Compound & Space group & Case & expt. & Method & Result \\
\hline
(001) tetragonal Zr2N surface & P4_2/mnm, No. 136 & 8.2 Å thin film & - & WC & N(E) within ~0.2 eV of EF 0.934 states/eV per atom \\
triclinic Ga7As3Sb4 & P1, No. 1 & neutral fluorine interstitial (F_{i}), 28-atom supercell & - & r²SCAN & max. displacement of host atoms 0.308 angstrom \\
trigonal hafnium oxide & P-3m1, No. 164 & 2D slab, layer count 1 & bulk HfO2 (monoclinic, P21/c): smallest direct gap 5.61 eV (powder, 300 K, diffuse reflectance) & HSE06@PBE & calculated smallest direct gap 6.969 eV \\
vulcanite (copper monotelluride) & - & 2D slab, number of layers: 3 & - & PBE+D3(BJ) & N(E) within ~0.2 eV of EF 0.351 states/eV per atom \\